Simulation summary

At the mBEEF level, SrCa2N2(11-20) (P-3m1) (7.9 Å film) (remark: doubtful: it includes the strain energy of another functional's geometry) shows a surface formation energy of 1.00 J/m². According to HSEsol, a (100) slab of potassium manganese trifluoride (KMnF3) (P21/m) (8.8 Å film) (remark: not the ground state) has an EA of 1.91 eV. At the DFT-PBEsol level, Ge substituting for Al in V7Al (R-3m) (1 in 4) shows an energy of substitution of -0.52 eV. At the DFT (LDA) level, the (11-20) surface of ZrNi2Sn (P63/mmc) (10.6 Å film) shows a near-Fermi-level density of states (DOS, window half-width ≈ 0.2 eV) of 0.750 states/eV per atom. According to PET-MAD-S 1.6 (machine-learned potential), Ba4Ru4AsP3F4 (I4mm) has a compression modulus of 71 GPa. At the r2SCAN+D3(BJ) level, an ultrathin sheet of BiTeSe4 (P-1) (1 layer) shows a WF of 5.84 eV. At the DFT-r2SCAN level, Nb substituting for V in Ni3V2O8 (Cmce) (1 in 4) shows a calculated largest energy gap near the Fermi level of 1.772 eV and a calculated energy gap between occupied and unoccupied states of 1.772 eV. As measured, undoped Ni3V2O8 (Kagome staircase, commensurate antiferromagnetic state, Cmce) has a band gap of 2.35 eV (single crystal, 1.6 K, optical absorption). According to DFT-PBEsol, a neutral Li interstitial in KAuO2 (Cmcm) (48-atom cell) (remark: doubtful: the moment doesn't fit the electron count, so bands are partly filled on this k-mesh) has a total magnetization of the cell of 0.750 μ_B and a highest spin magnetic moment among all atomic sites of 0.074 μ_B. At the r2SCAN+SOC level, ZrCu3(0001) (P63/mmc) (4.2 Å film) (remark: doubtful) shows a near-Fermi-level density of states (DOS, window half-width ≈ 0.2 eV) of 0.918 states/eV per atom. At the DFT-r2SCAN level, AgCuCdSiS4 (I-4) shows a cell parameter a of 5.555 Å and a cell parameter along the c axis of 10.66 Å. According to HISS, Ag4Sn2Se5(10-11) (R-3m) (3.6 Å film) has a calculated bandgap of 0.00 eV. According to DFT-PBEsol, a Ta_Mo^{×} center in Ta7Mo (P-1) (32-atom cell, Ta-rich) has a ΔEf of 0.08 eV. At the DFT-r2SCAN level, the (100) surface of GdAu2Si2 (I4/mmm) (6.3 Å film) shows a WF of 4.44 eV. According to AM05, a Sn_Hf center in Hf3N (P6322) (1 in 18) has a near-Fermi-level density of states (DOS, window half-width ≈ 0.4 eV) of 0.545 states/eV per atom. According to MACE-MPA-0 (machine-learned potential), a neutral Al vacancy (site 2 of 3) in In3Al3N5P (Cm) (36-atom cell, from the pure elements) has a ΔEf of 4.55 eV. According to DFT-r2SCAN, MnRh2Al3 (P4/mmm) (remark: doubtful) has an average volume per atom of 13.4 Å3/atom. At the rev-vdW-DF2 level, the (11-20) surface of CaYPt4Sn2 (P-6m2) (9.0 Å film) (remark: doubtful) shows a near-Fermi-level density of states (DOS, window half-width ≈ 0.2 eV) of 0.477 states/eV per atom. At the DFT-HSE06 level, a slab cut parallel to the (001) plane of MgCd4O5 (about 9 Å thick) (remark: doubtful: this k-mesh is coarse for a metal) shows an EA of 3.87 eV. At the DFT (LDA) level, the (100) surface of BaAu2GaGe (P4/nmm) (6.9 Å film) (remark: doubtful: it includes the strain energy of another functional's geometry) shows a surface formation energy of 1.02 J/m². According to DFT-PBEsol, a P_Te center in CsAlTe2 (C2/c) (1 in 24) has an energy of substitution of 1.64 eV. At the DFT-HSE06 level, a slab cut parallel to the (111) plane of EuPd3 (about 7 Å thick, with Y for the outermost Eu) shows a WF of 4.04 eV. According to DFT-HSE06, a Si_As center in Cs2Sr2PAs (P4mm) (12.5% Si) (remark: doubtful: differences from other cells or methods may come from unequal k-meshes, smearings or other settings) has a highest spin magnetic moment among all atomic sites of 0.475 μ_B. At the DFT (LDA) level, a Te_S center (site 1 of 2) in Sc4S3 (Cmmm) (1 in 12) (remark: doubtful: it includes the strain energy of another functional's geometry) shows an energy of substitution of 2.80 eV. According to DFT-r2SCAN, ZrTiSi (I4/mmm) has a ΔEf of -0.81 eV atom⁻¹. At the DFT-r2SCAN level, a C_N center (next to 2 Ta, 3 Ti and 1 Zr) in ZrTi2TaN4 (P2/m) (1 in 16) shows an energy of substitution of 0.97 eV. At the DFT-HSE06 level, Mn2Rh3Si (Cmmm) shows a near-Fermi-level density of states (DOS, window half-width ≈ 0.4 eV) of 0.152 states/eV per atom, a spin polarization near EF of 14.00 % and a highest spin magnetic moment among all atomic sites of 4.239 μ_B. According to PET-OMat-S (machine-learned potential), Sr2Au3Zn4Sn (P-4m2) has a polycrystalline shear modulus in the Voigt-Reuss-Hill approximation of 16.27 GPa, an E_VRH of 44.72 GPa, an elastic stiffness c11 of 75.37 GPa, an elastic stiffness c12 of 44.91 GPa, an elastic stiffness c13 of 51.48 GPa and an elastic stiffness c33 of 89.41 GPa. At the DFT-PBEsol level, the (010) surface of Ag2AsS3 (Imm2) (5.7 Å film) shows a WF of 5.43 eV. At the mBEEF level, a Cr_Fe^{×} center in CrFe4Rh (F-43m) (24-atom cell) (remark: doubtful) shows a near-Fermi-level density of states (DOS, window half-width ≈ 0.4 eV) of 0.875 states/eV per atom, a spin polarization near EF of 9.34 %, a total magnetization of the cell of 56.47 μ_B and a highest spin magnetic moment among all atomic sites of 3.470 μ_B. According to PET-OMat-S (machine-learned potential), Ni3AlAg2Cu9 (Cm) has a ΔEf of 0.03 eV atom⁻¹. According to TASK, Ga2TeSe (Pnma) has a calculated lowest direct bandgap of 1.603 eV. Experiment gives GaTe0.5Se0.5 (alloy, monoclinic, C2/m) a band gap of 1.8 eV (nanostructure, photoluminescence). According to DFT-r2SCAN, V3N2(0001) (R-3c) (7.1 Å film) has a surface formation energy of 2.87 J/m².